Task: estimate the r2SCAN+SOC result for ordered HfRuSi$_{0.5}$Ge$_{0.5}$ (P-6m2, hexagonal) (SL with (m, n) = (2, 2)).
Answer: cell volume per atom 16.2 Å³/atom

Task: estimate the r2SCAN result for TiNb (P-6m2, hexagonal) (SL with (m, n) = (1, 1)).
Answer: mass per unit volume 6.542 g/cm³, mean nearest-neighbour distance 2.913 Å, a 2.913 Å, unit-cell edge length c 4.863 Å, mean bond length at the Ti site for 12-fold coordination 2.935 Å and mean bond length at the Nb site for 12-fold coordination 2.935 Å

Q: What does PBEsol give for Sc$_{2}$NiPd (P4/mmm, tetragonal) (SL with (m, n) = (4, 4))?
A: The D(E) averaged from about 0.4 eV below to about 0.4 eV above E$_{F}$ is 0.719 states/eV per atom.

Task: estimate the PET-MAD-S 1.6 (machine-learned potential) result for LaYOs$_{4}$ (Pmma, orthorhombic) (SL with (m, n) = (2, 2)).
Answer: cell volume per atom 18.6 Å³/atom

Q: What does PET-MAD-S 1.6 (machine-learned potential) give for Y2SeSF2 (P2/c) (2 + 2 superlattice)?
A: The bulk modulus K is 69 GPa.

Task: estimate the HISS result for FeCo$_{2}$Ir$_{2}$ZnGa$_{2}$ (P4mm, tetragonal) (SL with (m, n) = (1, 1)).
Answer: magnetic moment per atom 0.76 μB/atom

Task: estimate the r2SCAN+D3(BJ) result for chalcopyrite copper indium disulfide.
Answer: calculated band gap 0.35 eV
Experimentally, CuInS2 (I-42d) has a band gap of 1.5 eV (optical absorption and thermoreflectance).

Task: estimate the HSE06 result for Cs$_{2}$Al$_{2}$BiAsH$_{2}$ (P3m1, trigonal) (SL with (m, n) = (1, 1)).
Answer: formation energy per atom -0.40 eV/atom

Q: What does optB86b-vdW give for CrPt (P4/mmm, tetragonal)?
A: The D(E) averaged from about 0.4 eV below to about 0.4 eV above E$_{F}$ is 1.198 states/eV per atom, the spin polarization ratio near the Fermi energy is 24.90 % and the maximum local spin moment is 0.763 μB.
In the lab, CrPt (CuAuI type, P4/mmm) shows an ordered moment of 2.24 μB (for Cr, 300 K, atomically ordered).

Task: estimate the mBJ result for CdSiAsP (I2$_{1}$2$_{1}$2$_{1}$, orthorhombic) (SL with (m, n) = (1, 1)).
Answer: hole eff. mass (directional harmonic avg.) 0.331 mₑ

Q: What does r2SCAN give for PtGaSi (P4/nmm, tetragonal)?
A: The a is 4.105 Å, the unit-cell edge length c is 5.922 Å, the mass per unit volume is 9.747 g/cm³, the mean nearest-neighbour distance is 2.503 Å and the mean bond length at the Ga site for 10-fold coordination is 2.804 Å.

Task: estimate the PET-MAD-S 1.6 (machine-learned potential) result for ordered Ta$_{0.5}$Nb$_{0.5}$Au$_{4}$Ag (P4/mmm, tetragonal) (SL with (m, n) = (1, 1)).
Answer: formation energy per atom -0.09 eV/atom

Task: estimate the WC result for Pt4Ag2InGa (P4/mmm) (1 + 1 superlattice) (remark: doubtful: it includes the strain energy of another functional's geometry).
Answer: formation energy per atom -0.32 eV/atom

Q: What does MACE-MPA-0 (machine-learned potential) give for Ti$_{4}$PdCu (Cmmm, orthorhombic)?
A: The bulk modulus K is 147 GPa.

Q: What does HSE06+D3 give for GeSeS (Pc) (1 + 1 superlattice)?
A: The cell volume per atom is 27.8 Å³/atom.

Task: estimate the BLYP result for Al$_{2}$NbVO$_{8}$ (F-43m, cubic) (SL with (m, n) = (1, 1)) (remark: doubtful).
Answer: m$_{e}$* 6.63 mₑ

Task: estimate the LDA result for merenskyite (palladium ditelluride).
Answer: cell volume per atom 23.5 Å³/atom
Experimentally, it has a volume of 23.90 Å³/atom (113 K, diffraction).

Task: estimate the r2SCAN result for ordered Ta$_{0.5}$Nb$_{0.5}$Al$_{3}$ (P4/mmm, tetragonal) (SL with (m, n) = (1, 1)).
Answer: D(E) averaged from about 0.4 eV below to about 0.4 eV above E$_{F}$ 0.155 states/eV per atom

Task: estimate the r2SCAN result for KRbBr2F2 (Cmme) (2 + 2 superlattice).
Answer: calculated band gap 2.41 eV

Task: estimate the LAK result for VSnO$_{4}$ (P-42$_{1}$m, tetragonal) (SL with (m, n) = (2, 2)).
Answer: magnetic moment per atom 0.17 μB/atom

Q: What does HSE06 give for ordered MgSn$_{0.5}$Ge$_{0.5}$O$_{3}$ (Amm2, orthorhombic) (SL with (m, n) = (2, 2))?
A: The calculated band gap is 4.14 eV.

Q: What does PBEsol give for Sr2Y2Ag2SeSTe4 (Amm2)?
A: The m$_{e}$* is 0.53 mₑ.

Task: estimate the LDA result for an atomically thin sheet of PbZnSe$_{2}$ (bilayer, 0° twist, Se atop Se) (remark: doubtful).
Answer: work function Φ 2.89 eV

Q: What does LAK give for ZrTa$_{2}$N (P4/nmm, tetragonal)?
A: The formation energy per atom is -0.90 eV/atom.